DFT-PBE run on SnPtS4(110) (Imma, no. 74), 10.2 Å thick film finished: E_vac − E_CBM = 5.2 eV
PET-OMAD-S (machine-learned potential) run on cubic boron monophosphide(110), 8.0 Å thick film finished: surface energy = 2.2 J m⁻²
PBE+D3 run on InGa2AlSe6 (R3, no. 146), neutral gallium vacancy defect (VGa) (site 1 of 2), 30 atoms per supercell (remark: doubtful) finished: density of states within about 0.4 eV of the Fermi energy = 0.416 states/eV per atom
DFT (LDA) run on AgSO3F (C2/m) (remark: doubtful: it includes the strain energy of another functional's geometry) finished: formation energy per atom = -1.3 eV/atom
PET-OMat-S (machine-learned potential) run on AlInB10As12 (Cm, no. 8) finished: cell volume per atom = 16 Å^3/atom
DFT-PBE run on Ge3Si3P4As2, sulfur atom occupying an arsenic lattice site (SAs) (next to 2 Ge and 1 Si) in a sheet, 25% S substitution (remark: doubtful) finished: vacuum work function = 3.8 eV
MACE-MPA-0+D3(BJ) (machine-learned potential) run on Sn4SeS7 (P3m1) finished: Hill-averaged shear modulus G_H = 24.84 GPa, Hill-averaged Young's modulus = 61.61 GPa, elastic constant C11 = 135.2 GPa, elastic constant C12 = 45.83 GPa, elastic constant C13 = 11.55 GPa, elastic constant C33 = 35.30 GPa
HSE03 run on WSSe (P3m1, no. 156) finished: calculated band gap = 0.9 eV; vs expt.: WSSe (P3m1): optical gap = 1.9 eV (film, 1 layer, 0 K, photoluminescence)
r²SCAN+D4 run on antimonselite (diantimony triselenide), two-dimensional (2D) nanosheet, 1L (remark: doubtful: it includes the strain energy of another functional's geometry) finished: formation energy per atom = -0.2 eV/atom
DFT-PBEsol run on InGa4Al2Sb7 (Cm), neutral In-on-Ga antisite (site 4 of 4), 42-atom cell, from the pure elements (remark: doubtful) finished: ΔE_f = 0.1 eV
DFT-PBEsol run on Rb4IrCuC4 (P-3m1) finished: a-axis lattice constant = 5.388 Å, length of lattice vector c = 10.11 Å, ρ = 4.218 g/cm^3, mean NN distance = 2.152 Å, mean Rb–neighbor distance (12 nearest neighbors) = 3.470 Å
DFT (LDA) run on ordered Hf0.5Zr0.5C (R-3m, no. 166) (remark: doubtful: it includes the strain energy of another functional's geometry) finished: formation energy per atom = -1.0 eV/atom
DFT-PBE run on Ti2TaVO8 (P1, no. 1) finished: magnetization M = 0.2 μB per atom
PET-MAD-S 1.6+D3(BJ) (machine-learned potential) run on YGa2AlN4 (Pm) finished: cell volume per atom = 13 Å^3/atom
DFT-PBEsol run on chalcopyrite MgSnAs2(110), 8.6 Å thick film finished: calculated lowest direct band-gap energy E_dir = 1.014 eV
DFT (LDA) run on SnGe2S3Se3 (P31m, no. 157), two-dimensional (2D) nanosheet, 2 ML (remark: doubtful) finished: E_vac − E_CBM = 5.7 eV
DFT-PBEsol run on Pt3Au (Pm-3m, no. 221) finished: density of states within about 0.4 eV of the Fermi energy = 1.052 states/eV per atom, Hill-averaged shear modulus G_H = 65.04 GPa, Hill-averaged Young's modulus = 180.1 GPa, Poisson's ratio (Hill) = 0.385, v_L (polycrystal) = 4.062 km s⁻¹, speed of sound (shear waves, polycrystal) = 1.758 km s⁻¹
PET-OMat-S (machine-learned potential) run on Ta6NbRu5Cu2 (Pm, no. 6), neutral copper-on-ruthenium antisite (CuRu) (site 5 of 5), 28 atoms per supercell, pure elements as reference finished: ΔE_f = 1.2 eV
DFT-PBEsol run on wurtzite copper monoiodide(10-10) (P63mc, no. 186), 14.5 Å thick film finished: E_vac − E_CBM = 3.2 eV; vs expt.: CuI (F-43m): electron affinity = 2.1 eV
DFT (LDA) run on CoNiCu2 (P4mm, no. 99), gold atom occupying a copper lattice site (AuCu) (next to 8 Cu and 4 Ni), doped at 1 in 18, biaxially strained by -3.6% in the (001) plane finished: substitution energy E_sub = 0.5 eV
PBE+D3 run on alpha-gallium sesquioxide (remark: doubtful: it includes the strain energy of another functional's geometry) finished: formation energy per atom = -1.9 eV/atom; vs expt.: Ga2O3 (C2/m): formation enthalpy = -2.254 eV/atom (298 K)
PBE+D3(BJ) run on AlGa2B3N3P3 (P-62m, no. 189) finished: K_0 = 81 GPa
PBE+D3 run on ZnTe (F-43m) finished: cell volume per atom = 29 Å^3/atom; vs expt.: volume = 28.22 Å³/atom (diffraction)
DFT (LDA) run on Ca6SiGeN2 (Fm-3m, no. 225) finished: density of states within about 0.4 eV of the Fermi energy = 0.694 states/eV per atom, Hill-averaged shear modulus G_H = 44.53 GPa, Hill-averaged Young's modulus = 109.4 GPa, maximum zone-centre vibrational frequency of the computational cell = 433.0 cm⁻¹, ΔH_mix relative to Ca3GeN (Pm-3m) and Ca3SiN (Pm-3m) = 0.026 meV per atom, Poisson's ratio (Hill) = 0.229
PBE+D3(BJ) run on TiPtSe4 (P-3m1, no. 164), neutral selenium vacancy defect (VSe) (site 1 of 4), 36 atoms per supercell finished: density of states within about 0.4 eV of the Fermi energy = 0.384 states/eV per atom
optB88-vdW run on IrCuAl2 (Pmmm, no. 47), neutral iridium vacancy defect (VIr), biaxially strained by -3% in the (100) plane, cell of 32 atoms finished: density of states within about 0.4 eV of the Fermi energy = 0.309 states/eV per atom
DFT-PBEsol run on CuAu2 (C2/c, no. 15) finished: cell volume per atom = 16 Å^3/atom
DFT-PBE run on Ge5Si9 (R3m) finished: calculated largest spacing between adjacent energy levels near the Fermi level = 0.394 eV, calculated E_LUMO − E_HOMO = 0.394 eV
DFT-PBEsol run on Hf4Zr2Ni3Pt3Ge6 (Pmm2, no. 25) finished: hole eff. mass (directional harmonic avg.) = 0.497 m_0, ΔH_mix relative to Zr2NiPtGe2 (P-4m2) and Hf2NiPtGe2 (P-4m2) = -1.420 meV per atom
DFT-r2SCAN run on Li6VBr8 (Fm-3m, no. 225) finished: hole eff. mass (directional harmonic avg.) = 6.346 m_0, largest on-site spin moment = 2.661 μ_B
PET-OMat-S (machine-learned potential) run on MgCd3HgTe5 (Imm2, no. 44), neutral tellurium-on-cadmium antisite (TeCd) (site 2 of 3), 30 atoms per supercell, pure elements as reference finished: ΔE_f = 2.0 eV
DFT (LDA) run on SnGe6Si (P3m1), neutral Ge-on-Sn antisite, 32-atom cell finished: mean radial displacement of the defect's first coordination shell (positive outward) = -0.112 Å, maximum atomic displacement in the host lattice = 0.138 Å